Calculated properties

tetragonal TiIr (uniaxial strain ∥ [001]: -1.6%) was studied in PET-OMat-S (machine-learned potential), where its volume per atom equals 15 Å³/atom. When unstrained TiIr (P4/mmm) is measured, the volume is 15.21 Å³/atom (diffraction).
Within r2SCAN+SOC, the tantalum molybdenum boride TaMo2B2 (P4/mbm) (+1.6% isotropic strain within the (001) plane) is found to have a volume per atom of 12 Å³/atom.
the zirconium tin platinum selenide ZrSnPtSe6 (P3m1) was studied in r2SCAN+D3(BJ), where its volume per atom equals 24 Å³/atom.
Pb4Sn3S6Se (Cm) was studied in GGA-PBEsol, where its volume per atom equals 25 Å³/atom.
FeCoNi4Zn2C2 (I4/mmm) was studied in HSE, where its volume per atom equals 10 Å³/atom.
the barium strontium manganese oxide Ba2SrMnO6 (Fm-3m) was studied in CHGNet 0.3.0 (machine-learned potential), where its volume per atom equals 16 Å³/atom.
Within HSE, bcc copper is found to have a volume per atom of 12 Å³/atom. Experimentally, Cu (Fm-3m) has a volume of 11.50 Å³/atom (diffraction).
Within DFT-LDA, VFe3 intermetallic (Pm-3m) is found to have a volume per atom of 10 Å³/atom.
ScAl2P6 (P6/mmm) was studied in DFT-LDA, where its volume per atom equals 17 Å³/atom.
Within vdW-DF2, Mg2GdAg intermetallic (I4/mmm) (pressurized to 4.5 GPa) is found to have a volume per atom of 22 Å³/atom.
Within r2SCAN+D3(BJ), C20H20AsF6O4S12 (P-1) (at 4 GPa) is found to have a volume per atom of 10 Å³/atom. In experiments on C20H20AsF6O4S12 (P-1) at ambient pressure, the volume is 12.47 Å³/atom (293 K, diffraction).
Within r²SCAN, Na2Hg2CaBi2 (R-3m) (+1% biaxial strain in the (0001) plane) is found to have a volume per atom of 30 Å³/atom.